Task: estimate the MACE-MPA-0 (machine-learned potential) result for CaPdAlSi2 [I-4m2].
Answer: softest optical mode frequency at q = 0 (negative if unstable) 68.50 cm^-1

Q: What does GGA-PBEsol give for Pt₅Al [P4/mmm]?
A: The softest optical mode frequency at q = 0 (negative if unstable) is 52.45 cm^-1, the phonon-induced electrical resistivity parallel to the basal plane at room temperature is 12.46 μΩ·cm, the ρph(300 K) along c is 25.26 μΩ·cm, the electron-phonon coupling strength λ is 0.513 and the electronic mean free path at room temperature is 6.229 nm.

Task: estimate the r2SCAN+D3(BJ)-ATM result for 8H-SiC (+3% [11̄00] uniaxial strain, lateral dimensions fixed).
Answer: softest optical mode frequency at q = 0 (negative if unstable) 113.4 cm^-1, relative permittivity εr (electronic contribution, averaged over directions) 6.662 and polarization-averaged long-wavelength refractive index 2.581
Measurements on unstrained SiC (3C (beta, cubic zinc blende), F-43m) find an electronic permittivity of 6.49 (visible/NIR optical measurements). Measurements on unstrained SiC (6H, P63mc) find a refractive index of 2.6894 (at 498 nm).

Q: What does r²SCAN give for In₆N₃S₂O [C2/m]?
A: The softest optical mode frequency at q = 0 (negative if unstable) is -144.9 cm^-1.